Computed values

When CsMnFeS3 in C2221, orthorhombic is calculated with hybrid DFT (HSE06), the max. atomic moment is 4.02 μB and the net magnetization is 0.00 T.
When Co2MnSi (Fm-3m) is measured, the ordered moment is 3.57 μB (Heusler, for Mn) and the saturation magnetisation is 1.256 T (L21). When Heusler Co2MnSi in Fm-3m is calculated with DFT (r2SCAN), the max. atomic moment is 3.08 μB, the net magnetization is 1.34 T, the absolute spin polarisation at the Fermi level is 100 % and the lowest energy among non-FM spin configurations, referenced to FM is 181.9 meV per magnetic atom.
Experimentally, TlMnCl3 (phase not stated) has an ordered moment of 4.7 μB (for Mn, 77 K). When TlMnCl3 in Imma, orthorhombic is calculated with r²SCAN+U+rVV10, the max. atomic moment is 4.44 μB, the net magnetization is 0.00 T and the lowest energy among non-FM spin configurations, referenced to FM is -42 meV per magnetic atom.
We ran r²SCAN+U on NaV2O5 in C2/m, monoclinic and found that its max. atomic moment is 0.39 μB, its net magnetization is 0.00 T and its lowest energy among non-FM spin configurations, referenced to FM is -5 meV per magnetic atom.
We ran r²SCAN+rVV10 on Cs2NaGdCl6 in Fm-3m (remark: the magnetic order is undecided) and found that its max. atomic moment is 6.94 μB, its net magnetization is 0.27 T and its lowest energy among non-FM spin configurations, referenced to FM is 0.0 meV per magnetic atom.
When MnVN2 in Cmcm, orthorhombic is calculated with DFT (r2SCAN), the max. atomic moment is 3.22 μB and the lowest energy among non-FM spin configurations, referenced to FM is -92 meV per magnetic atom.
When MgNi2(BO3)2 in Pnn2, orthorhombic is calculated with r²SCAN+U, the max. atomic moment is 1.72 μB, the net magnetization is 0.00 T and the lowest energy among non-FM spin configurations, referenced to FM is -2 meV per magnetic atom.
In the lab, MnO (Fm-3m) shows an ordered moment of 4.79 μB (for Mn). We ran r²SCAN+U on MnO in Iba2, orthorhombic and found that its max. atomic moment is 4.00 μB, its net magnetization is 0.00 T and its lowest energy among non-FM spin configurations, referenced to FM is -115 meV per magnetic atom.
Measurements on BaFeO3 (cubic perovskite, Pm-3m) find a saturation moment per atom of 0.7 μB (powder, in a saturating field, magnetisation). We ran r²SCAN+U on BaFeO3 in Cm, monoclinic and found that its max. atomic moment is 3.75 μB, its net magnetization is 0.00 T and its lowest energy among non-FM spin configurations, referenced to FM is -37 meV per magnetic atom.
We ran r²SCAN+U on LiMg2Mn2CrO8 in Cm, monoclinic (remark: the magnetic order is undecided) and found that its max. atomic moment is 2.66 μB, its net magnetization is 0.74 T and its lowest energy among non-FM spin configurations, referenced to FM is -0.1 meV per magnetic atom.
When LaU2Te6 in Immm, orthorhombic is calculated with DFT (PBE), the max. atomic moment is 2.33 μB, the net magnetization is 0.00 T and the absolute spin polarisation at the Fermi level is 0.0 %.
When ZnCoSeS in I212121, orthorhombic is calculated with DFT (r2SCAN), the max. atomic moment is 2.27 μB, the net magnetization is 0.00 T and the lowest energy among non-FM spin configurations, referenced to FM is -114 meV per magnetic atom.